Simulation summary

When LuAgO (P4/nmm) is calculated with GGA-PBEsol, the enthalpy of formation is -2.0 eV atom⁻¹.

We ran SCAN+rVV10 on strontium zinc oxide (P3_121, trigonal) and found that its volume per atom is 15 Å³ per atom. Measurements on SrZnO2 (Pnma) find a volume of 13.90 Å³/atom (diffraction).

We ran vdW-DF on scheelite-type barium molybdate (I4_1/a, tetragonal) (-1.5% biaxial strain in the (001) plane) and found that its computed minimum direct band gap is 3.810 eV. Experiment gives unstrained BaMoO4 (scheelite, I41/a) an optical gap of 4.3 eV (powder, solid-state synthesis at 900 C, crystallite size 154 nm, UV-Vis absorption).

When Ag4AuSn (C2, monoclinic) (-3.6% uniaxial strain along [001]) is calculated with HSE, the volume per atom is 18 Å³ per atom.